DFT results

formula	symmetry	method	average volume per atom [Å^3/atom]	experiment
La₂AlGe₃	#44	r2SCAN meta-GGA	24	-
Na2Cr2As2H	I4/mmm	r2SCAN meta-GGA	17	-
CaH₃SBr₃	#8	r2SCAN+rVV10	21	-
C2H6MnO6S	Fddd	r2SCAN+U+rVV10	9	volume = 9.26 Å³/atom (291 K, diffraction)
ScCrCl₆	#5	r2SCAN+U+rVV10	24	-
C₂H₅N₃OS	#14	r2SCAN+rVV10	10	volume = 10.42 Å³/atom (90 K, diffraction)
CdAsCl	#11	r2SCAN+rVV10	25	-
La6ZnIn	I4/mmm	r2SCAN meta-GGA	34	-
CsRbNaP	#164	r2SCAN+rVV10	35	-
YCmV₂O₈	#119	r2SCAN meta-GGA	14	-
C₁₁H₈N₂OPbS	#2	r2SCAN+rVV10	11	volume = 11.57 Å³/atom (173 K, diffraction)
Ti₅WMn₄	#123	r2SCAN meta-GGA	15	-